DFT results

monoclinic Zn5HgO6 in No. 12 / PBEsol / atomic volume: 10.5 A^3/atom
cubic AlIn3P4 in No. 215, -2% uniaxial strain along [111] / HSE06 / theoretical band gap: 2.01 eV [measured: AlIn3P4 (alloy, P63mc): band gap = 2.05 eV (nanostructure, 300 K, cathodoluminescence)]
trigonal BaSrSeSO8 in No. 156 / r2SCAN / electron effective mass m*: 0.68 m_e
cubic CrPb4 in No. 229 / AM05 (remark: not the ground state; without LO-TO splitting) / highest-frequency Γ mode without LO–TO splitting: 179 cm^-1
tetragonal CaPtGeSi2 in No. 107 / LDA / electronic DOS in a window of about ±0.2 eV centered on the Fermi energy: 0.262 states/eV per atom
orthorhombic BeCd4S2Se3 in No. 44 / PBEsol / enthalpy of formation: -0.60 eV atom⁻¹
alpha-silver gallium oxide, +1.5% shear strain between [11-20] and [0001] / PBEsol / energy relative to the unstrained structure: 0.138 meV/atom / shear stress τ: 0.248 GPa
1T-niobium diselenide in No. 164 / vdW-DF-C09 (remark: without LO-TO splitting) / highest-frequency Γ mode without LO–TO splitting: 304 cm^-1
SrPtSb in P-6m2 / SCAN / enthalpy of formation: -1.17 eV atom⁻¹
Ta3Mo5 in Fmmm / EAM (force field) / incompressibility: 243 GPa
monoclinic Cs3Bi3SeS5 in No. 8 / r2SCAN / D_calc: 5.585 g cm⁻³ / mean distance to the closest neighbouring atom: 3.010 Å / a: 7.274 Å / lattice parameter b: 12.60 Å / lattice constant c: 8.558 Å / cell angle beta (conventional cell): 106.5 degrees
clausthalite (lead selenide), -1.2% biaxial strain in the (110) plane / r2SCAN (remark: without LO-TO splitting) / highest-frequency Γ mode without LO–TO splitting: 50 cm^-1 [measured: unstrained PbSe (NaCl type, Fm-3m): zone-centre TO phonon = 44 cm⁻¹ (77 K)]
trigonal GaAl3AsBi3 in No. 156 / HSE06 / atomic volume: 29.7 A^3/atom
rhombohedral SrAg2Al in No. 160, on the lattice of SrAg2Zn / vdW-DF-cx / electronic DOS in a window of about ±0.2 eV centered on the Fermi energy: 0.561 states/eV per atom / mean carrier speed at the Fermi energy: 6.167 10⁵ m/s
AlB2-type scandium diboride, +0.8% biaxial strain in the (0001) plane / HSE12s / softest optical mode frequency at q = 0 (negative if unstable): 424.0 cm^-1
ZrMoSe3Te in P3m1, +1.5% shear strain between [1-100] and [0001] / PBEsol+DMFT / maximum long-time d-shell magnetic moment in the paramagnetic phase: 0.078 Bohr magnetons / largest equal-time local magnetic moment of any d shell: 1.803 Bohr magnetons / quasi-particle mass in units of the bare band mass: 1.024
tetragonal LaRu2B2 in No. 139 / PBEsol / enthalpy of formation: -0.43 eV atom⁻¹
hexagonal Ta5NbN6 in No. 174 / N12 / atomic volume: 11.1 A^3/atom
tetragonal Rb2ZrBr5I in No. 107 / GW (G0W0 from PBE) / theoretical band gap: 4.43 eV
monoclinic Hf3ZrO8 in No. 10 / HSE06 / theoretical band gap: 5.42 eV
tetragonal VRuPt2 in No. 123 / r2SCAN (remark: doubtful) / electronic DOS in a window of about ±0.2 eV centered on the Fermi energy: 0.726 states/eV per atom / mean carrier speed at the Fermi energy: 4.629 10⁵ m/s / spin polarisation of the electronic states near the Fermi level: 29.79 % / maximum local spin moment: 1.200 Bohr magnetons
tetragonal Mg5OSe4 in No. 119 / PBEsol / electron effective mass m*: 0.19 m_e
tetragonal Li2O (lithium oxide) in No. 136, started as P42/mnm / PET-OMat-S (machine-learned potential) / relative energy E_rel (reference: Fm-3m structure): 50.77 meV/atom
CoNi2 in Fmmm / LDA / electronic DOS in a window of about ±0.4 eV centered on the Fermi energy: 1.300 states/eV per atom / spin polarisation of the electronic states near the Fermi level: -58.32 % / maximum local spin moment: 1.617 Bohr magnetons
rhombohedral ScAlPAs in No. 160, +1% biaxial strain in the (11-20) plane, other dimensions held / PBEsol / softest optical mode frequency at q = 0 (negative if unstable): 27.51 cm^-1 / average electronic part of the relative permittivity: 9.385 / long-wavelength index of refraction (isotropic average): 3.063
cubic Pt6MgAl in No. 225 / EAM (force field) / incompressibility: 238 GPa
Zr2Ta2CN in P2/m / PBEsol / atomic volume: 14.7 A^3/atom
Au2TeS3 in Cc / HSE06 / theoretical lowest direct band-gap energy E_dir: 1.554 eV
monoclinic ZrSc3Ag4Ga4 in No. 12 / PET-OMat-S (machine-learned potential) / enthalpy of formation: -0.40 eV atom⁻¹
rhombohedral KLuS2 (potassium lutetium sulfide) in No. 166, on the lattice of KInS2 / SOGGA (remark: without LO-TO splitting) / highest-frequency Γ mode without LO–TO splitting: 288 cm^-1 [measured: unstrained KLuS2 (R-3m): highest zone-centre phonon = 287 cm⁻¹ (single crystal, 300 K, Raman)]
tetragonal GdIr2Si2 in No. 139 / HSE06 / theoretical band gap: 0.00 eV
tetragonal Fr2ZnF5 in No. 123 / HSE06 / theoretical band gap: 0.00 eV